DFT results

We ran DFT-HSE06 on Ba3NiIr2O9 (P63/mmc) and found that its computed energy band gap is 0.8 eV.
When Cs<sub>2</sub>LiLaAt<sub>6</sub> (Fm-3m, No. 225) is calculated with DFT-HSE06, the computed energy band gap is 3.6 eV.
We ran DFT-HSE06 on the mercury vanadium chloride Hg<sub>2</sub>V<sub>3</sub>Cl<sub>8</sub> (C2/m, No. 12) and found that its computed energy band gap is 0.0 eV.
We ran DFT-HSE06 on the calcium rhodium tin germanide Ca<sub>2</sub>Rh<sub>4</sub>Sn<sub>3</sub>Ge (P-4m2, No. 115) and found that its computed energy band gap is 0.0 eV.
We ran DFT-HSE06 on the protactinium copper phosphide PaCuP<sub>2</sub> (I4/mmm, No. 139) and found that its computed energy band gap is 0.0 eV.
When the potassium lead yttrium chloride KPbYCl<sub>6</sub> (P-31c, No. 163) is calculated with DFT-HSE06, the computed energy band gap is 5.6 eV.
We ran DFT-HSE06 on BiCdS<sub>2</sub>Cl (Pnma, No. 62) and found that its computed energy band gap is 2.8 eV.
When BiF3 (Pnma) is calculated with DFT-r2SCAN, the computed energy band gap is 5.9 eV.
When the lithium neodymium promethium telluride Li<sub>3</sub>NdPm<sub>2</sub>Te<sub>6</sub> (C2/m, No. 12) is calculated with DFT-HSE06 (remark: 4f levels left out), the computed energy band gap is 1.3 eV.
When ZrSnS3 (Pnma) is measured, the band gap is 1.16 eV (powder, optical measurement). We ran GW (G₀W₀@r2SCAN) on the zirconium tin sulfide ZrSnS<sub>3</sub> (Pnma, No. 62) and found that its computed energy band gap is 1.8 eV.
We ran DFT-r2SCAN on the titanium manganese arsenide TiMnAs (P-62m, No. 189) and found that its computed energy band gap is 0.0 eV.
When RbTlCu2Se2 (Cmcm) is calculated with r2SCAN+rVV10, the computed energy band gap is 0.9 eV.
When Th<sub>2</sub>H<sub>2</sub>Se<sub>3</sub> (Immm, No. 71) is calculated with DFT-HSE06, the computed energy band gap is 1.5 eV.
As measured, CuSeO3 (phase not stated) has a band gap of 3.9 eV. We ran DFT-HSE06 on CuSeO3 (P-1) and found that its computed energy band gap is 3.1 eV.
When the zirconium zinc oxide Zr<sub>4</sub>Zn<sub>2</sub>O (C2/m, No. 12) is calculated with DFT-r2SCAN, the computed energy band gap is 0.0 eV.
When Ba2OS (R-3m) is calculated with DFT-HSE06, the computed energy band gap is 3.0 eV.
When the potassium beryllium scandium chloride KBe<sub>2</sub>ScCl<sub>8</sub> (R-3, No. 148) is calculated with DFT-HSE06, the computed energy band gap is 4.4 eV.
We ran DFT-HSE06 on Ba<sub>2</sub>Mn(BO<sub>3</sub>)<sub>2</sub> (C2/m, No. 12) and found that its computed energy band gap is 5.2 eV.
We ran DFT-HSE06 on the barium telluride Ba<sub>4</sub>Te<sub>3</sub> (R-3m, No. 166) and found that its computed energy band gap is 0.0 eV.
We ran DFT-HSE06 on the lead uranium oxide PbU<sub>3</sub>O<sub>8</sub> (P-1, No. 2) and found that its computed energy band gap is 1.9 eV.
We ran DFT-r2SCAN on Mg6Ni2Sn (Immm) and found that its computed energy band gap is 0.0 eV.
We ran DFT-r2SCAN on the calcium zinc phosphide Ca<sub>3</sub>Zn<sub>2</sub>P<sub>4</sub> (C2/m, No. 12) and found that its computed energy band gap is 0.0 eV.
When DyHIBr (R3m, No. 160) is calculated with DFT-HSE06 (remark: 4f levels left out), the computed energy band gap is 4.1 eV.
When Dy<sub>2</sub>O<sub>2</sub>S (P-3m1, No. 164) is calculated with DFT-HSE06 (remark: 4f levels left out), the computed energy band gap is 4.1 eV.
We ran DFT-HSE06 on Fr<sub>2</sub>PoBr<sub>4</sub>Cl<sub>2</sub> (I4/mmm, No. 139) and found that its computed energy band gap is 3.3 eV.
When C8H11N5O4 (P-1) is calculated with DFT-HSE06, the computed energy band gap is 4.6 eV.
We ran DFT-r2SCAN on intermetallic Ca<sub>2</sub>MgRh<sub>2</sub> (P4/mbm, No. 127) and found that its computed energy band gap is 0.0 eV.
We ran DFT-HSE06 on SnTaF7 (P21/m) and found that its computed energy band gap is 5.6 eV.
When the iridium tungsten selenide IrWSe<sub>4</sub> (Cm, No. 8) is calculated with r2SCAN+rVV10, the computed energy band gap is 0.6 eV.
We ran DFT-HSE06 on orthorhombic perovskite BaPbO<sub>3</sub> and found that its computed energy band gap is 0.5 eV.
When ordered In<sub>0.5</sub>Al<sub>0.5</sub>F<sub>2</sub> (I4/mcm, No. 140) is calculated with DFT-HSE06, the computed energy band gap is 3.7 eV.
We ran DFT-HSE06 on H2Te2O3F4 (Fdd2) and found that its computed energy band gap is 6.2 eV.